Simulation summary

* orthorhombic Zr<sub>4</sub>Ga<sub>2</sub>Al<sub>9</sub>Si [No. 47]: DFT (r2SCAN) ΔE<sub>f</sub> -0.51 eV per atom
* trigonal InSb<sub>3</sub>F<sub>18</sub> [No. 165]: r²SCAN+rVV10 ΔE<sub>f</sub> -2.53 eV per atom
* Ni3Sn-type LaAl3 [P63/mmc]: DFT (r2SCAN) ΔE<sub>f</sub> -0.48 eV per atom; vs measured: formation enthalpy -176 kJ/mol (powder, direct calorimetry)
* Mg3Pt4Ga4 [Immm]: DFT (r2SCAN) ΔE<sub>f</sub> -0.70 eV per atom
* orthorhombic La<sub>2</sub>Th<sub>2</sub>S<sub>7</sub> [No. 44]: DFT (r2SCAN) ΔE<sub>f</sub> -2.38 eV per atom
* monoclinic Pb(VO)<sub>2</sub>(PO<sub>4</sub>)<sub>2</sub> [No. 14]: r²SCAN+U ΔE<sub>f</sub> -2.41 eV per atom
* TaNiSi [Pnma]: DFT (r2SCAN) ΔE<sub>f</sub> -0.71 eV per atom
* orthorhombic NaCuHg<sub>2</sub>F<sub>8</sub> [No. 65]: DFT (r2SCAN) ΔE<sub>f</sub> -1.85 eV per atom
* triclinic C<sub>12</sub>H<sub>8</sub>BrF<sub>3</sub>N<sub>2</sub>O<sub>3</sub> [No. 2]: r²SCAN+rVV10 ΔE<sub>f</sub> -0.42 eV per atom
* tetragonal Cs<sub>2</sub>RuBr<sub>6</sub> [No. 139]: r²SCAN+rVV10 ΔE<sub>f</sub> -1.22 eV per atom
* hexagonal Ti<sub>6</sub>CoBi<sub>2</sub> [No. 189]: DFT (r2SCAN) ΔE<sub>f</sub> -0.22 eV per atom
* UFe8Al4 [I4/mmm]: DFT (r2SCAN) ΔE<sub>f</sub> -0.13 eV per atom
* monoclinic CaVP<sub>4</sub>O<sub>12</sub> [No. 15]: r²SCAN+U ΔE<sub>f</sub> -2.63 eV per atom
* Ir2TiSn [I4/mmm]: DFT (r2SCAN) ΔE<sub>f</sub> -0.65 eV per atom
* tetragonal ordered Mg<sub>2.5</sub>Zn<sub>0.5</sub>Pd<sub>2</sub> [No. 123]: DFT (r2SCAN) ΔE<sub>f</sub> -0.60 eV per atom
* Li(NH3)At [P21]: r²SCAN+rVV10 ΔE<sub>f</sub> -0.69 eV per atom
* hexagonal Ca<sub>3</sub>CuAl<sub>3</sub>Si<sub>2</sub> [No. 189]: DFT (r2SCAN) ΔE<sub>f</sub> -0.45 eV per atom
* tetragonal S<sub>4</sub>N<sub>2</sub> [No. 102]: r²SCAN+rVV10 ΔE<sub>f</sub> 0.42 eV per atom
* orthorhombic Y<sub>4</sub>Co [No. 43]: DFT (r2SCAN) ΔE<sub>f</sub> 0.02 eV per atom
* orthorhombic ZrNbCo [No. 74]: DFT (r2SCAN) ΔE<sub>f</sub> -0.08 eV per atom
* C16H10AgClN2O4 [Pc]: r²SCAN+rVV10 ΔE<sub>f</sub> 0.00 eV per atom
* triclinic C<sub>22</sub>H<sub>36</sub>N<sub>6</sub>NiO<sub>2</sub>S<sub>4</sub> [No. 2]: r²SCAN+rVV10 ΔE<sub>f</sub> -0.18 eV per atom
* trigonal C<sub>7</sub>H<sub>8</sub>MnO<sub>7</sub> [No. 154]: r²SCAN+rVV10 ΔE<sub>f</sub> -0.78 eV per atom
* La2NiGa6 [Fm-3m]: DFT (r2SCAN) ΔE<sub>f</sub> -0.61 eV per atom
* AgZn6In [Pmm2]: DFT (r2SCAN) ΔE<sub>f</sub> 0.06 eV per atom
* Ac2CuRuO6 [I4/m]: DFT (r2SCAN) ΔE<sub>f</sub> -2.39 eV per atom
* C18H36La2O18S6 [P-1]: r²SCAN+rVV10 ΔE<sub>f</sub> -0.79 eV per atom
* Mg5PdIn2Ga2 [P4/mbm]: DFT (r2SCAN) ΔE<sub>f</sub> -0.21 eV per atom
* monoclinic Fe<sub>2</sub>Pd<sub>8</sub>Bi [No. 12]: DFT (r2SCAN) ΔE<sub>f</sub> -0.17 eV per atom
* Ta4CuP [P4/mcc]: DFT (r2SCAN) ΔE<sub>f</sub> -0.38 eV per atom
* CsLiCl2F8 [C2/m]: DFT (r2SCAN) ΔE<sub>f</sub> -1.49 eV per atom
* triclinic Tl<sub>2</sub>MnPuCl<sub>8</sub> [No. 2]: r²SCAN+U ΔE<sub>f</sub> -1.65 eV per atom